When chalcopyrite copper gallium disulfide(110) surface (5.6 Å thick film) is calculated with r²SCAN, the electron affinity is 4.4 eV.
We ran GGA-PBEsol on the (10-10) surface of wurtzite ZnO (space group P63mc) (5.7 Å film) and found that its electron affinity is 4.7 eV. Measurements on the (10-10) surface of ZnO (P63mc) find an electron affinity of 4.6 eV (single crystal, (10-10) face, sputtered and annealed, extrapolated to time zero after annealing, ARUPS).
When the (100) surface plane of orthorhombic HgSO4 (mercuric sulfate) (space group Pmn21) (16.4 Å thick film) is calculated with r²SCAN, the electron affinity is 5.9 eV.
We ran GGA-PBEsol on cotunnite-type calcium hydride(010) surface (5.3 Å thick film) and found that its electron affinity is 1.2 eV.
We ran HSE06@PBE on ferroelectric LN(11-20) surface (space group R3c) (7.8 Å thick film) and found that its electron affinity is 3.4 eV. Experimentally, LiNbO3 (R3c) has an electron affinity of 1.5 eV.
We ran r²SCAN on the (100) surface plane of orthorhombic SiO2 (silicon dioxide) (space group Pna21) (5.1 Å thick film) and found that its electron affinity is 2.4 eV. Experimentally, SiO2 (amorphous) has an electron affinity of 0.9 eV (300 K, approximate).
We ran PBE+D3(BJ) on a sheet of As4TeSe5 (remark: doubtful) and found that its electron affinity is 3.3 eV.
When the (010) surface of CdV2O6 (space group C2/m) (3.6 Å film) is calculated with PBE+D2, the electron affinity is 4.7 eV.
When β-germanium(IV) nitride(0001) surface (4.7 Å thick film) is calculated with GGA-PBE, the electron affinity is 5.8 eV.
We ran HSE on a nanosheet of rhombohedral BiSbTe3 (space group R3m) (2-layer stack) (remark: doubtful) and found that its electron affinity is 4.4 eV.
We ran rev-vdW-DF2 on a sheet of BAs (space group P63/mmc) (2 layers) and found that its electron affinity is 4.9 eV.
When wurtzite zinc(II) selenide(11-20) surface (space group P63mc) (6.0 Å thick film) is calculated with WC, the electron affinity is 3.5 eV. In the lab, ZnSe (F-43m) shows an electron affinity of 4.06 eV.
When a nanosheet of rhombohedral TlGaSeTe (space group R3m) (2-layer stack) is calculated with r²SCAN+D3(BJ) (remark: doubtful), the electron affinity is 3.8 eV.
When monoclinic ordered In0.8Al0.2Sb(010) surface (space group Cm) (4.6 Å thick film) is calculated with vdW-DF-C09, the electron affinity is 3.6 eV.
We ran HSE on a slab model of the (100) surface of SnGeSiN4 (thickness: approx. 14 Å, indexing: ordered cell) and found that its electron affinity is 4.8 eV.
We ran r²SCAN+D3(BJ) on a nanosheet of trigonal ordered In0.5Ga0.5Se (space group P3m1) (2-layer stack) (remark: doubtful) and found that its electron affinity is 4.6 eV.
When a nanosheet of CrBr2Cl is calculated with GGA-PBE, the electron affinity is 4.6 eV.
When a (001) film of CaO (about 14 Å thick, with Mg for the outermost Ca) is calculated with RPBE, the electron affinity is 2.4 eV.
When CuPt-ordered Ga0.5Al0.5As(11-20) surface (10.0 Å thick film) is calculated with HSE, the electron affinity is 4.2 eV.
We ran rev-vdW-DF2 on a nanosheet of hexagonal WS2 (tungsten disulphide) (space group P63/mmc) (3-layer stack) and found that its electron affinity is 4.1 eV. Experiment gives WS2 (R3m) an electron affinity of 3.62 eV (film, 1 layer, inverse photoemission with UPS).
We ran HSE06@PBE on the (010) surface of Ga3AlN2P2 (space group Cm) (8.8 Å film) and found that its electron affinity is 3.7 eV.
We ran GGA-PBE on the (11-20) surface of CaCuP (space group P63/mmc) (8.1 Å film) and found that its electron affinity is 2.9 eV.
We ran RPBE on the (11-20) surface of In5NP2As2 (space group R3m) (8.3 Å film) and found that its electron affinity is 4.1 eV.
When a nanosheet of monoclinic ordered Cd0.75Hg0.25Cl1.25Br0.75 (space group Cm) (2-layer stack) is calculated with PBE+D3(BJ) (remark: doubtful), the electron affinity is 4.8 eV.